Computed values

PBEsol predicts that Ta3NbMo2 (space group I4/mmm) (I4/mmm order with 56% unlike pairs) has a cell volume per atom of 17 Å³ per atom.

PBEsol predicts that Cr2 N4 Nb1 W1 (space group No. 156) has a cell volume per atom of 11 Å³ per atom.

r²SCAN gives Ca2 N2 Ni1 (space group No. 12) (under uniaxial strain of +1% in the [010] direction) a cell volume per atom of 15 Å³ per atom. Experimentally, unstrained Ca2 N2 Ni1 (I4/mmm) has a volume of 15.56 Å³/atom (297 K, diffraction).

MACE-MPA-0 (machine-learned potential) predicts that Hf1 Li4 Na4 O8 Zr1 (space group No. 2) has a cell volume per atom of 13 Å³ per atom.

PBEsol predicts that TaNb3As2P2 (space group C2) (+1.5% biaxial strain in the (001) plane) has a cell volume per atom of 17 Å³ per atom.

PBEsol predicts that Ag2 Ba1 Se2 Si1 Te2 (space group No. 42) has a cell volume per atom of 28 Å³ per atom.

r²SCAN predicts that Ag1 Cs2 H6 Sc1 (space group No. 225) has a cell volume per atom of 16 Å³ per atom.

PBEsol gives NiAs-type NiSe a cell volume per atom of 15 Å³ per atom. Measurements on NiSe (P63/mmc) find a volume of 15.51 Å³/atom (diffraction).

rigid-ion Morse (force field) predicts that Mg4 O8 Si1 Sn1 (space group No. 156) has a cell volume per atom of 12 Å³ per atom.

r²SCAN gives Gd1 O4 Sb1 (space group No. 88) a cell volume per atom of 13 Å³ per atom.

r²SCAN predicts that Ir1 Mn1 Ni1 Ti1 (space group No. 131) has a cell volume per atom of 14 Å³ per atom.

HSE06 predicts that C2 N2 Ru1 W3 (space group No. 156) has a cell volume per atom of 10 Å³ per atom.

PBEsol predicts that Cu1 Pd1 (space group No. 166) (under an applied pressure of 9 GPa) has a cell volume per atom of 13 Å³ per atom. Experimentally, Cu1 Pd1 (Pm-3m) at ambient pressure has a volume of 13.34 Å³/atom (diffraction).

SevenNet-0 (machine-learned potential) predicts that Al5 As4 In1 P2 (space group No. 156) (ε_biax = -1.5% in the (0001) plane) has a cell volume per atom of 23 Å³ per atom.

HSE06 gives Mg5Ag6Ga (space group Immm) a cell volume per atom of 18 Å³ per atom.

r²SCAN gives Mg3 S2 Se1 (space group No. 160) a cell volume per atom of 24 Å³ per atom.

SevenNet-l3i5+D3(BJ) (machine-learned potential) gives C₂H₈CdI₂N₄S₂ (space group No. 14) a cell volume per atom of 15 Å³ per atom. In experiments on it, the volume is 15.94 Å³/atom (293 K, diffraction).

rVV10 gives C₇H₁₀Se₅ (space group No. 1) a cell volume per atom of 13 Å³ per atom.

r2SCAN+D3(BJ) gives C16H11ClO (space group P1) (-1% biaxial strain in the (001) plane) a cell volume per atom of 10 Å³ per atom. In experiments on unstrained C16H11ClO (P1), the volume is 10.22 Å³/atom (100 K, diffraction).

HSE06 predicts that Ag2 Al2 S1 Te3 (space group No. 7) (P1 ordered phase, 42% dissimilar pairs) has a cell volume per atom of 28 Å³ per atom.

HSE06 predicts that Au5 Mo3 (space group No. 65) (under an applied pressure of 6 GPa) has a cell volume per atom of 16 Å³ per atom.

PET-OMat-S (machine-learned potential) gives Ge1 Nb1 Y1 (space group No. 139) a cell volume per atom of 21 Å³ per atom.

r²SCAN predicts that MgCdZn4O6 (space group P3) (-1.5% biaxial strain in the (0001) plane) has a cell volume per atom of 12 Å³ per atom.

PBEsol gives Np1 P1 (space group No. 221) a cell volume per atom of 18 Å³ per atom.

PET-MAD-S 1.6 (machine-learned potential) predicts that Ba1 S4 Sn1 Sr1 (space group No. 11) has a cell volume per atom of 29 Å³ per atom.

PBEsol gives CdHg3S2Te2 (space group R3m) (-1% uniaxial strain along [1-100]) a cell volume per atom of 30 Å³ per atom.

MACE-MPA-0 (machine-learned potential) gives B1 Hf4 N4 Ti1 (space group No. 87) a cell volume per atom of 12 Å³ per atom.

rVV10 predicts that Nb1 S1 Se2 Sn2 Te3 (space group No. 8) has a cell volume per atom of 30 Å³ per atom.

HSE06 gives Au2 Cd1 S3 Se1 Si1 (space group No. 8) a cell volume per atom of 23 Å³ per atom.

HSE06 predicts that Ag2 Co1 Ni1 (space group No. 187) (remark: doubtful: the cell isn't fully relaxed) has a cell volume per atom of 15 Å³ per atom.

rev-vdW-DF2 gives Pt3 S8 Sn1 (space group No. 12) a cell volume per atom of 20 Å³ per atom.

PBEsol gives Al3 Ni1 Pt1 Rh1 (space group No. 65) a cell volume per atom of 13 Å³ per atom.